DFT results

At the r2SCAN+U level, Sr2ZnMoO6 in P21/c shows a calculated E_gap of 2.60 eV. As measured, Sr2ZnMoO6 (I4/m) has a band gap of 2.7 eV (powder, diffuse reflectance).
At the PBE+D3 level, silver(I) carbonate in P3 shows a calculated E_gap of 0.38 eV. Measurements on Ag2CO3 (monoclinic, P21/m) find a band gap of 2.36 eV (powder, UV-vis diffuse reflectance).
According to HSE06 hybrid DFT, NaCu3S2 in P-3m1 has a calculated E_gap of 2.13 eV.
According to r2SCAN meta-GGA, Rb4CoO2F3 in P21 has a calculated E_gap of 1.52 eV.
At the r2SCAN+U level, Cs2FeO3 in Cmcm shows a calculated E_gap of 0.36 eV.
At the DD-r2SCANH level, dipotassium sulfide in Fm-3m shows a calculated E_gap of 4.76 eV.
According to DFT (PBE), cubic titanium(IV) sulfide in Fd-3m has a calculated E_gap of 0.00 eV. Experiment gives TiS2 (P-3m1) a band gap of 0.2 eV (approximate, degenerate semiconductor).
At the DFT (PBEsol) level, CrFe3B2 in Fmm2 shows a calculated E_gap of 0.00 eV.
At the HSE06 hybrid DFT level, rubidium lead trichloride in Cmcm shows a calculated E_gap of 4.64 eV.
At the HSE06 hybrid DFT level, Ba3Ag2C6S4 in R-3m shows a calculated E_gap of 0.11 eV.
According to HSE06 hybrid DFT, Cu2CdSiS4 in I-42m has a calculated E_gap of 2.36 eV. Experimentally, Cu2CdSiS4 (Pmn21) has a band gap of 2.52 eV (powder, UV/Vis/NIR diffuse reflectance).
At the HSE06 hybrid DFT level, cuprous iodide in P3m1 shows a calculated E_gap of 2.95 eV. In experiments on CuI (F-43m), the band gap is 3.1 eV (approximate value).
According to HSE06 hybrid DFT, Sr2InTaO6 in P21/c has a calculated E_gap of 5.87 eV. Measurements on it find a band gap of 3.84 eV (powder, diffuse reflectance).
At the HSE06 hybrid DFT level, zinc-blende indium(III) nitride shows a calculated E_gap of 0.50 eV. In the lab, it shows a band gap of 0.61 eV (zincblende, direct).
At the r2SCAN meta-GGA level, Na2Au3Tl2 in P6/mmm shows a calculated E_gap of 0.00 eV.
According to HSE06 hybrid DFT, CsNaSe in P4/nmm has a calculated E_gap of 3.10 eV.
According to r2SCAN meta-GGA, KCu2Mo2Cl9 in P1 has a calculated E_gap of 1.70 eV.
According to DFT-LDA, TaCoP in Pnma has a calculated E_gap of 0.00 eV.
At the HSEsol level, K4YAc6Cl25 in Pm shows a calculated E_gap of 5.13 eV.
At the HSE06 hybrid DFT level, neodymium hydride oxide in Pnma (remark: 4f levels left out) shows a calculated E_gap of 4.17 eV.
According to r2SCAN meta-GGA, AgSe2 in Pa-3 has a calculated E_gap of 0.00 eV.
According to r2SCAN+rVV10, AgSn2IrS6 in C2/m has a calculated E_gap of 0.90 eV.
At the r2SCAN meta-GGA level, ZrAs2 in Pnma shows a calculated E_gap of 0.00 eV.
At the r2SCAN meta-GGA level, LaPt2B2 in Fddd shows a calculated E_gap of 0.00 eV.